DFT results

In experiments on VMgLiO4 (Cmcm), the band gap is 3.43 eV (powder, UV-Vis diffuse reflectance). According to PBE, VMgLiO₄ in Cmcm has a calculated smallest direct band-gap energy E_g,dir of 3.57 eV.
Experimentally, Ba3P3O10Cl (Pca21) has a = 14.277, b = 5.597, c = 14.159 Å (293 K, diffraction, on the paper's own axes). At the BLYP level, Ba₃P₃O₁₀Cl in Pca2₁ shows a length of lattice vector a of 14.682 Å, a lattice constant b of 5.752 Å and a unit-cell parameter c of 14.534 Å.
Experimentally, FeLaO3 (Pnma) has a = 3.92 Å (perovskite, on the paper's own axes). According to PBEsol, orthorhombic FeLaO₃ in Pnma has a length of lattice vector a of 5.390 Å, a lattice constant b of 7.620 Å and a unit-cell parameter c of 5.441 Å.
In experiments on HfCs2F6 (P-3m1), the volume is 19.65 Å³/atom (diffraction). At the SCAN level, HfCs₂F₆ in P3̄m1 shows a mean atomic volume of 19 Å³ per atom.
In the lab, CaF2 (Fm-3m) shows a formation enthalpy of -1228 kJ/mol (298 K). At the PBE level, CaF2 in Fm-3m shows a heat of formation of -3.9 eV/atom.
Experiment gives Fe2GeO4 (Fd-3m) an optical gap of 2.3 eV (spinel, single crystal, approximate, optical absorption edge). According to r2SCAN0, Fe2GeO4 in Fd-3m has a calculated energy band gap of 3.3 eV.
Measurements on PbBi2S4 (Pnma) find a bulk modulus of 43.9 GPa (galenobismutite, single crystal, single-crystal X-ray diffraction). According to PET-OMAD, Reuss's bound at 300 K, on a structure that the potential relaxed and DFT didn't, PbBi2S4 in Pnma has a B_0 of 52 GPa.
According to r2SCAN+rVV10, Cs₂TeI₆ in Fm3̄m has a heat of formation of -1.0 eV/atom.